crystal & space group & case & theory & VBM depth below vacuum [eV] & experiment \\
\hline
BaCuSeF & P4/nmm, No. 129 & (1 0 2) facet, CuF termination above Ba, from the bulk band edges & r2SCAN meta-GGA & 3.39 & BaCuSeF (P4/nmm): ionisation energy = 5.17 eV (film, XPS/UPS) \\
Cu4NiSi2S7 & P1 & (-111) surface, ending in S over Ni, from the bulk band edges & HSE06 hybrid DFT & 6.13 & - \\
AgZn2GaS4 & I-42m, No. 121 & (0 0 1) facet, a half-occupied layer of Zn termination above 2 S, from the bulk band edges & HSE06 hybrid DFT & 6.20 & - \\
Cu2In2O5 & Pna21, No. 33 & (0 0 1) facet, O termination above In, from the bulk band edges & HSE06 hybrid DFT & 6.60 & - \\
Sr4SnSe5 & I4, No. 79 & (1 0 0) facet, SnSe termination above SrSe, from the bulk band edges & r²SCAN+rVV10 & 4.76 & - \\
Mg2Cd2TeSe3 & C2, No. 5 & (0 0 1) facet, a half-occupied layer of Se termination above Mg, from the bulk band edges & r²SCAN+rVV10 & 6.42 & - \\
Mg2OSe & Pmmn, No. 59 & (0 1 0) facet, Mg2OSe termination above Mg2OSe, from the bulk band edges & HSE06 hybrid DFT & 5.03 & - \\
MgZnSi2P4 & I-4, No. 82 & (0 0 1) facet, a half-occupied layer of MgSi termination above 2 P, from the bulk band edges & HSE06 hybrid DFT & 4.99 & - \\